DFT results

At the vdW-DF2 level, La4SeS3F4 [Fmm2] shows a formation energy of -3.33 eV/atom.

At the rMS-RPBEl level, Sc3Te [Cmcm] shows a calculated band gap of 0.00 eV.

According to DFT-HSE06, IrPdGe4 [P4/mmm] has a formation energy of -0.29 eV/atom.

According to PET-OMat-S (machine-learned potential), Y2AlC [R-3m] has a formation energy of -0.30 eV/atom.

According to DFT-PBEsol, Fe6ZnGe [P4/mmm] has a density of states within about 0.2 eV of the Fermi level of 0.561 states/eV per atom, a spin polarisation near the Fermi level of -0.95 % and a largest spin moment on one atom of 2.435 μB.

According to DFT-HSE06, SrCu4Ag [F-43m] has a calculated band gap of 0.00 eV.

At the DFT-PBEsol level, BaRuCdH6 [Cm] shows a transverse speed of sound in a polycrystal of 2.126 km/s and an elastic Debye temperature of 311.3 K.

According to BLYP+D3, Al2Se2ClBr [Cm] (on the lattice of Al2Te2ClBr) has a lowest optical phonon at the zone centre (negative if imaginary) of 39.61 cm⁻¹.

According to rigid-ion Morse (force field), Zn2SiO4-III (+0.5% biaxial strain in the (010) plane) has an energy relative to the unstrained cell of 0.216 meV/atom and a mean in-plane stress, positive in tension of 0.583 GPa.

At the DFT (LDA) level, Sc4SbTe4 [C2/m] (-1% uniaxial strain along [001]) shows a volume of 25.6 Å³/atom.

According to AM05, ordered W0.5Mo0.5Pt [I4/mmm] (remark: doubtful: it includes the strain energy of another functional's geometry) has an energy relative to the Pmm2 structure of 63.50 meV/atom.

At the DFT-PBEsol level, Mg2ZnN2 [C2/m] shows a lowest optical phonon at the zone centre (negative if imaginary) of 106.9 cm⁻¹.

At the MACE-MPA-0 (machine-learned potential) level, CaBiAsO6 [P312] shows a bulk modulus of 102 GPa.

According to DFT-PBEsol, NiPt [Pm-3m] has a volume of 12.7 Å³/atom.

At the DFT (LDA) level, Sb2S3 [P21/m] shows a volume of 23.9 Å³/atom. In experiments on Sb2S3 (Pnma), the volume is 24.25 Å³/atom (173 K, diffraction).

According to r2SCAN+D3(BJ), chalcopyrite AgAlS2 [I-42d] (at 0.5 GPa) has a static dielectric constant of 7.5.